Simulation summary

Task: estimate the GAM result for the Ta<sub>3</sub>WMo<sub>2</sub>(110) surface [No. 123] (9.0 Å slab).
Answer: electron work function 4.55 eV

Q: What does r²SCAN give for the CaIn<sub>3</sub>Bi<sub>2</sub>(110) surface [No. 15] (11.2 Å slab)?
A: The electron work function is 4.20 eV.

Q: What does HSE give for the BaPd<sub>2</sub>SnSb(100) surface [No. 129] (9.3 Å slab)?
A: The electron work function is 3.87 eV.

Task: estimate the r²SCAN result for the Nb<sub>5</sub>W<sub>3</sub>(110) surface [No. 123] (6.8 Å slab).
Answer: electron work function 4.65 eV

Q: What does HSE give for the Ba<sub>4</sub>Ag<sub>2</sub>N(010) surface [No. 11] (11.5 Å slab) (remark: doubtful: the cells may differ in a second way, such as a distortion that only some of them made, so their differences needn't come from the stated change)?
A: The electron work function is 2.17 eV.

Task: estimate the HSEsol result for the Pt<sub>2</sub>Ni(001) surface [No. 139] (16.5 Å slab) (remark: doubtful).
Answer: electron work function 5.76 eV

Task: estimate the HSE result for the (100) surface of TiNb7 [I4/mmm] (9.2 Å film).
Answer: electron work function 4.69 eV

Task: estimate the r2SCAN+SOC result for the hafnium diantimonide(101) surface [No. 140] (6.8 Å slab).
Answer: electron work function 4.49 eV

Task: estimate the r²SCAN result for a film, in (010) orientation, of Sr<sub>2</sub>Ag<sub>2</sub>Ge (slab thickness of about 12 Å, indexed in the ordered cell, Ag atoms nearest the surface replaced with Au).
Answer: electron work function 2.97 eV

Q: What does r²SCAN give for the neutral V<sub>Zn</sub> defect (site 2 of 2) in a sheet of Zn<sub>2</sub>In<sub>2</sub>S<sub>5</sub> (36-atom supercell) (remark: doubtful)?
A: The electron work function is 6.87 eV.

Q: What does HSE give for the (100) surface of Y5PtS4 [I4/mmm] (7.8 Å film)?
A: The electron work function is 2.97 eV.

Task: estimate the LDA result for the (010) surface of Au3Sn2 [Fdd2] (3.5 Å film).
Answer: electron work function 4.53 eV

Q: What does GGA-PBEsol give for the (001) surface of CoNiSi2 [P21] (4.4 Å film)?
A: The electron work function is 4.81 eV.

Task: estimate the r²SCAN result for the FrPbSb(010) surface [No. 12] (9.2 Å slab).
Answer: electron work function 2.97 eV

Task: estimate the HSEsol+SOC result for a 2D sheet of tantalum diselenide [No. 64] (3L).
Answer: electron work function 5.59 eV
As measured, TaSe2 (P63/mmc) has a work function of 5.5 eV (film, 4 layers, in-situ ultraviolet photoemission).

Task: estimate the HISS result for the Sc<sub>5</sub>As<sub>4</sub>S(110) surface [No. 87] (12.0 Å slab).
Answer: electron work function 3.74 eV

Task: estimate the GGA-PBEsol result for the LaInAl(11-20) surface [No. 187] (11.9 Å slab).
Answer: electron work function 3.88 eV

Q: What does GGA-PBEsol give for the (110) surface of Ti3VFe4 [P4/mmm] (4.1 Å film)?
A: The electron work function is 4.38 eV.

Q: What does r²SCAN give for the BaTaSe<sub>3</sub>(10-10) surface [No. 194] (12.3 Å slab)?
A: The electron work function is 3.15 eV.

Q: What does LDA give for the V<sub>3</sub>Mo<sub>8</sub>(100) surface [No. 12] (4.7 Å slab)?
A: The electron work function is 4.47 eV.

Q: What does LDA give for a 2D sheet of AgBrCl?
A: The electron work function is 6.60 eV.

Task: estimate the BLYP result for the (111) surface of Pd2Ni6N [Fm-3m] (8.4 Å film).
Answer: electron work function 4.61 eV

Q: What does rev-vdW-DF2 give for the BaSrGe<sub>3</sub>(001) surface [No. 63] (4.2 Å slab)?
A: The electron work function is 3.02 eV.

Task: estimate the HSE12s result for the Ti<sub>2</sub>MoPd(110) surface [No. 225] (6.6 Å slab).
Answer: electron work function 4.50 eV